Simulation summary

Lu-substituted Al<sub>0.83</sub>Sc<sub>0.17</sub>N in the rocksalt structure (Lu cation-site fraction 2.08%), stress-free, one quasi-random Al39Sc8LuN48 cell / DFT-LDA (remark: not checked against measurements) / a-axis lattice parameter 4.116 angstrom
polar orthorhombic (Pca21) HfO2 with Al on 6.25% of the cation sites, Si on 3.12% of the cation sites and compensating vacancies on 1.56% of the O sites, stress-free, one quasi-random Hf29Al2SiO63 cell / DFT (r2SCAN) (remark: not checked against measurements) / a-axis lattice parameter 5.255 angstrom / cell parameter b 4.983 angstrom / lattice constant c 5.036 angstrom
polar orthorhombic Hf<sub>0.5</sub>Zr<sub>0.5</sub>O<sub>2</sub> containing Si on 6.25% of cation sites and uncompensated V_O on 1.56% of O sites, stress-free, one quasi-random Hf15Zr15Si2O63 cell / DFT (PBEsol) (remark: not checked against measurements) / a-axis lattice parameter 5.261 angstrom / cell parameter b 5.018 angstrom / lattice constant c 5.037 angstrom
Zn/Mo co-substituted wurtzite GaN with cation-site fractions of 25% Zn and 8.33% Mo, stress-free, one quasi-random Ga32Zn12Mo4N48 cell / r2SCAN+rVV10 (remark: not checked against measurements) / a-axis lattice parameter 3.219 angstrom / lattice constant c 5.218 angstrom
layered hexagonal Al<sub>0.75</sub>Sc<sub>0.25</sub>N alloyed with In (4.17% of the cation sublattice), flat layers imposed, stress-free, one quasi-random Al34Sc12In2N48 cell / DFT (PBEsol) (remark: not checked against measurements) / a-axis lattice parameter 3.418 angstrom / lattice constant c 4.283 angstrom
wurtzite GaN containing 16.7 at.% yttrium relative to total cations, (0001) film at 0% biaxial strain, one quasi-random Ga40Y8N48 cell / DFT (r2SCAN) (remark: not checked against measurements) / a-axis lattice parameter 3.292 angstrom / lattice constant c 5.258 angstrom
wurtzite Al<sub>0.75</sub>Sc<sub>0.25</sub>N containing 8.33 at.% yttrium relative to total cations, (0001) film at +3% biaxial strain, one quasi-random Al32Sc12Y4N48 cell / r2SCAN+rVV10 (remark: not checked against measurements) / a-axis lattice parameter 3.382 angstrom / lattice constant c 4.843 angstrom
ferroelectric Pca21-phase HfO<sub>2</sub> with uncompensated V_O (4.69% of O sites), stress-free, Hf32O61 cell / DFT-LDA (remark: not checked against measurements) / a-axis lattice parameter 5.184 angstrom / cell parameter b 4.971 angstrom / lattice constant c 4.964 angstrom
AlTaNi<sub>2</sub> (space group Fm-3m) / RPBE (remark: the lattice has imaginary phonons at 295 K in one or more functionals) / a-axis length 6.029 angstrom; vs observed: a = 5.96 Å
polar Pca2₁ Hf<sub>0.5</sub>Zr<sub>0.5</sub>O<sub>2</sub> containing Sb on 12.5% of cation sites together with compensating O-site vacancies on 3.12% of O sites, stress-free, one quasi-random Hf14Zr14Sb4O62 cell / hybrid DFT (HSE06) (remark: not checked against measurements) / a-axis lattice parameter 5.342 angstrom / cell parameter b 5.078 angstrom / lattice constant c 5.108 angstrom
polar Pca2₁ Hf<sub>0.5</sub>Zr<sub>0.5</sub>O<sub>2</sub> containing Ca on 3.12% of cation sites together with compensating O-site vacancies on 1.56% of O sites, (001) film at +3% biaxial strain, one quasi-random Zr16Hf15CaO63 cell / DFT-LDA (remark: not checked against measurements) / a-axis lattice parameter 5.355 angstrom / cell parameter b 5.151 angstrom / lattice constant c 4.939 angstrom
Ag2ScAl (space group Fm-3m) / RPBE / a-axis length 6.6787 angstrom; vs observed: a = 6.564 Å
layered hexagonal (held flat) Al0.67Sc0.33N with In on 16.7% of the cation sites, stress-free, one quasi-random Al24Sc16In8N48 cell / DFT (PBEsol) (remark: not checked against measurements) / a-axis lattice parameter 3.503 angstrom / lattice constant c 4.410 angstrom
Dy-doped zinc-blende GaN (16.7% of cations replaced), stress-free, one quasi-random Ga40Dy8N48 cell / DFT-LDA (remark: not checked against measurements) / a-axis lattice parameter 4.575 angstrom
wurtzite AlN with Zn on 8.33% of the cation sites and Si on 8.33% of the cation sites, (0001) film at +3% biaxial strain, one quasi-random Al40Zn4Si4N48 cell / DFT-LDA (remark: not checked against measurements) / a-axis lattice parameter 3.177 angstrom / lattice constant c 4.858 angstrom
Be/Ge co-substituted wurtzite AlN with cation-site fractions of 8.33% Be and 8.33% Ge, stress-free, one quasi-random Al40Be4Ge4N48 cell / DFT-LDA (remark: not checked against measurements) / a-axis lattice parameter 3.071 angstrom / lattice constant c 4.920 angstrom